Calculated properties

formula, space group, system, functional, remark, result, lab value
Ti2WB2, #127, -, r2SCAN meta-GGA, -, density 8.708 g/cm³; mean distance to the nearest neighbour 2.177 Å; lattice constant a 6.019 Å; lattice constant c 3.171 Å; mean distance from the Ti site to its 6 nearest neighbours 2.395 Å, -
KMgPCl6, #149, (10-10)-plane biaxial strain: +1.2%, DFT (PBEsol), -, static permittivity 18, -
Ti3RhPt2, P4/mmm, -, PET-OMat-S (machine-learned potential), -, volume 15 Å³ per atom, -
gallium(II) oxide (GaO), #44, -0.5% axial strain in the [010] direction, DFT (PBEsol), -, static permittivity 8, -
Ag2ZrCl6, #148, (0001)-plane biaxial strain: -1%, PET-MAD-S 1.6+D3(BJ) (machine-learned potential), -, volume 24 Å³ per atom, -
alpha-titanium, #194, -, optB86b-vdW, -, theoretical band gap 0.0 eV, "band gap = 0 eV (a metal, no gap)"
carborundum (SiC), #44, "(010)-plane biaxial strain: +2.25%, cell clamped out of plane", DFT (PBEsol), -, "energy relative to the unstrained cell 15.99 meV/atom; mean in-plane stress, positive in tension 10.33 GPa", -
Mg3Sn2Se5, #166, constrained to the Mg3Zn2Se5 lattice, HSE06 hybrid DFT, -, theoretical band gap 0.2 eV, -
ordered GeS0.2Se0.2Te0.6, #8, -, HISS+SOC, -, volume 26 Å³ per atom, -
chalcopyrite AISe, -, -, PET-OMat-S (machine-learned potential), -, lowest optical phonon at the zone centre (negative if imaginary) 28.47 cm⁻¹, -
strontium dibromide (SrBr2), #62, -, r2SCAN meta-GGA, -, volume 35 Å³ per atom, volume = 37.65 Å³/atom (diffraction)
InGa2P3, #119, (001)-plane biaxial strain: -2.4%, HSE06 hybrid DFT, -, volume 21 Å³ per atom, -
MoCuFeAl, P4mm, -, HSE06 hybrid DFT, doubtful: it includes the strain energy of another functional's geometry, energy of formation 0.2 eV per atom, -
Ba3Ti2S7, #139, -, optPBE-vdW, -, volume 25 Å³ per atom, -
Ba2Ni3S5, #65, -, LDA+SOC, -, "density of states within about 0.2 eV of the Fermi level 1.036 states/eV per atom; largest spin moment on one atom 0.322 μB; largest orbital moment on one atom, in size 0.051 μB", -
Hg2MgSeTe2, #8, -, r2SCAN meta-GGA, -, lowest optical phonon at the zone centre (negative if imaginary) 20.31 cm⁻¹; mean lattice thermal conductivity at 300 K 0.724 W/(m K); mean lattice thermal conductivity at 300 K with a single isotope of each element 0.725 W/(m K), -